Compound  Space group  System  Method  Remark  Result  observed
tetragonal ZrTiO4  I-4m2  +1.6% (001) biaxial strain, out-of-plane dimension fixed  PBE  -  elastic strain energy 7.981 meV per atom; average in-plane normal stress (+ tensile, − compressive) 6.236 GPa  -
orthorhombic KLaTi2O6  Amm2  +1% biaxial strain parallel to (001)  PBEsol  -  lattice parameter a 7.877 angstrom; b 5.547 angstrom; c-axis lattice parameter 5.457 angstrom; mass density 5.149 g cm⁻³; average nearest-neighbor distance 2.084 angstrom; d_min(La–first shell) 2.633 angstrom  -
BaSrHf2O6  P4/nbm  -  PBE  -  formation energy per atom -3.32 eV per atom  -
Pb3ZrTi2O9  P4mm  -1% biaxial strain in the (001) plane  PBEsol  -  lattice parameter a 3.914 angstrom; c-axis lattice parameter 12.87 angstrom; mass density 8.026 g cm⁻³; average nearest-neighbor distance 2.035 angstrom; d_min(Zr–first shell) 1.966 angstrom; longest Zr–neighbour distance in the first coordination sphere 2.037 angstrom  -
monoclinic Ti2NbMoS8  C2/m  -  MACE-MPA-0 (machine-learned potential)  -  atomic volume 19.3 Å³/atom  -
BN  -  isolated sheet, under an in-plane biaxial strain of -1%  HSE06@PBE  -  calculated smallest valence-to-conduction band gap at the same k-point 6.213 eV  -
trigonal GaAl2Bi3  P3m1  -  PBEsol  -  atomic volume 31.9 Å³/atom  -
monoclinic Mg2GeSiN4  Pc  -  HSE06@PBE  -  calculated VBM–CBM gap 4.98 eV  -
rhombohedral TaNbSi2  R-3m  -  PET-MAD-S 1.6 (machine-learned potential)  -  K0 154 GPa  -
trigonal TaWCN  P3m1  -  PET-OMAD-S (machine-learned potential)  -  wavenumber of the lowest-lying optical phonon at the Brillouin zone centre (negative if imaginary) 60.77 1/cm  -
trigonal Tl2As2HfS6  P-3  -  PET-MAD-S 1.6 (machine-learned potential)  -  atomic volume 26.1 Å³/atom  -
beta-InSe  -  relaxed from P63/mmc  PBE+D3(BJ)  -  C33 36.93 GPa; C44 8.53 GPa  -
trigonal ZnCd5Te6  P31m  -  r2SCAN  -  lattice parameter a 7.927 angstrom; c-axis lattice parameter 7.511 angstrom; mass density 5.659 g cm⁻³; average nearest-neighbor distance 2.760 angstrom  -
Sn2HgSe3  P-3m1  -  optB86b-vdW  doubtful: it includes the strain energy of another functional's geometry  formation energy per atom -0.25 eV per atom  -
trigonal Mo2Ru2CN3  P3m1  external pressure of 8 GPa  r2SCAN  -  atomic volume 10.1 Å³/atom  -
cinnabar-type HgSe  -  -  r²SCAN+D3(BJ)  -  calculated VBM–CBM gap 1.04 eV  HgSe (F-43m): band gap 0.0 eV (zero-gap material)
monoclinic ScInO3  Cm  -  PBE  -  mass density 5.298 g cm⁻³; average nearest-neighbor distance 2.080 angstrom; lattice parameter a 12.13 angstrom; b 3.253 angstrom; c-axis lattice parameter 6.894 angstrom; β (conventional cell) 106.7 °  -
orthorhombic Ga2Al2SbPAs2  Aem2  -4.5% biaxial strain parallel to (010)  HSE06  -  calculated smallest valence-to-conduction band gap at the same k-point 0.732 eV  -
orthorhombic SnSiO4  Cmmm  -1.5% (001) biaxial strain, out-of-plane dimension fixed  HSE06  -  calculated VBM–CBM gap 4.45 eV  -
cubic VCoSi  F-43m  -1% biaxial strain parallel to (001)  GW (G0W0 from PBEsol)  -  calculated VBM–CBM gap 0.77 eV  -
monoclinic In3AlO6  Cm  -  PBE  -  mass density 6.092 g cm⁻³; average nearest-neighbor distance 2.010 angstrom; lattice parameter a 12.24 angstrom; b 3.253 angstrom; c-axis lattice parameter 6.629 angstrom; β (conventional cell) 105.0 °  -
cubic CsW2O6  Fd-3m  -1% biaxial strain parallel to (001)  SevenNet-0 (machine-learned potential)  -  atomic volume 15.9 Å³/atom  -
rock-salt NbC  Fm-3m  -  PET-OMAD-S (machine-learned potential)  -  atomic volume 11.0 Å³/atom  volume 11.16 Å³/atom (diffraction)
cubic Cu  Fm-3m  -  EAM (force field)  -  Voigt–Reuss–Hill shear modulus 47.97 GPa; E_Hill 129.0 GPa; C11 170.0 GPa; C12 121.8 GPa; C44 75.82 GPa; VRH Poisson's ratio 0.344  shear modulus 46 GPa (298 K, annealed), Young's modulus 117 GPa (fcc), C11 169 GPa (fcc), C12 121.4 GPa (single crystal, 300 K), C44 75.4 GPa (fcc), Poisson's ratio 0.35 (fcc, 293 K)